Crystal, Symmetry, Case, Theory, Remark, Result, measured
LiBSe2, I-42d, -, MACE-MPA-0 (machine-learned potential), without LO-TO splitting, top optical phonon 572 cm⁻¹, -
TaPt2, Immm, -, r2SCAN, -, density of states within about 0.2 eV of the Fermi level 0.498 states/eV per atom; mean Fermi velocity 6.336 10⁵ m/s, -
Ba3MgO4, Pmmm, -, MACE-MPA-0 (machine-learned potential), -, energy of formation -2.38 eV per atom, -
vacancy-ordered double perovskite rubidium hexachlorostannate(IV), -, [001] axis strained uniaxially by +1%, GW (G₀W₀@HSE06), -, computed smallest direct gap 5.642 eV, "unstrained Rb2SnCl6 (Fm-3m): optical gap = 4.42 eV (powder, diffuse reflectance)"
Ga6AlAsSb6, Imm2, "+1% strain along the [100] axis, no transverse cell relaxation", HISS+SOC, -, computed band gap 1.12 eV, -
Sr2Zn2In2Al3Ga, C2, -, HSE06, -, density of states within about 0.2 eV of the Fermi level 0.210 states/eV per atom, -
ScGe2BiSe5, P3m1, -, r2SCAN+rVV10, -, density of states within about 0.2 eV of the Fermi level 0.201 states/eV per atom, -
ZrTa2Ru3, P4/mmm, -, r2SCAN, -, "density of states within about 0.2 eV of the Fermi level 0.764 states/eV per atom; Drude plasma energy (mean over directions) 4.395 eV; Drude plasma energy (in the basal plane) 4.402 eV; Drude plasma energy (along c) 4.382 eV; resistivity times mean free path, ρλ (mean over directions) 10.52 10⁻¹⁶ Ω m²; resistivity times mean free path, ρλ (in the basal plane) 11.33 10⁻¹⁶ Ω m²", -
CaAu3Ga2, Cmmm, -, vdW-DF3-opt2, -, volume 19.5 Å³ per atom, -
CsCl-type ruthenium monoaluminide, -, [111] axis strained uniaxially by -4.5%, WC, -, "density of states within about 0.2 eV of the Fermi level 0.752 states/eV per atom; mean Fermi velocity 5.751 10⁵ m/s; Drude plasma energy (mean over directions) 7.965 eV; Drude plasma energy (in the basal plane) 7.902 eV; Drude plasma energy (along c) 8.090 eV; resistivity times mean free path, ρλ (mean over directions) 5.541 10⁻¹⁶ Ω m²", -
cassiterite (tin(IV) oxide), -, -, PBEsol, -, bulk modulus 190 GPa, "bulk modulus = 212.3 GPa (cassiterite (rutile structure), 298 K, adiabatic)"
Sc2ZrAuCu2Al3, Amm2, -, AM05, -, computed band gap 0.00 eV, -